DFT results

1. Y2AlAs3 [P-6m2]: PBEsol cell volume per atom 22.4 Å³/atom
2. Al4 Ni3 [No. 12], uniaxial [010] strain of -2%: PBEsol cell volume per atom 13.9 Å³/atom
3. Cu3Au-type Pt3Sn, (110) plane strained biaxially by -1.5%: PET-OMAD-S (machine-learned potential) cell volume per atom 15.9 Å³/atom; vs measured: unstrained Pt3Sn (Pm-3m): volume = 16.00 Å³/atom (diffraction)
4. titanium phosphide [No. 225], starting from the halite prototype: LDA cell volume per atom 14.6 Å³/atom
5. ordered Mo0.5W0.5Ru2Co [No. 187], (0001) plane strained biaxially by -2%: PET-OMat-S (machine-learned potential) cell volume per atom 13.4 Å³/atom
6. Mn1 Ni1 Te4 Zn2 [No. 25], (001) plane strained biaxially by +1%: PBE (remark: doubtful) cell volume per atom 28.5 Å³/atom
7. orthorhombic nickel germanide [No. 62], at a pressure of 3 GPa: PET-OMAD-S (machine-learned potential) cell volume per atom 12.8 Å³/atom; vs measured: NiGe (Pnma) at ambient pressure: volume = 13.40 Å³/atom (diffraction)
8. Hf1 Mo2 N3 [No. 12], uniaxial [010] strain of -1.6%: PET-OMat-S (machine-learned potential) cell volume per atom 10.6 Å³/atom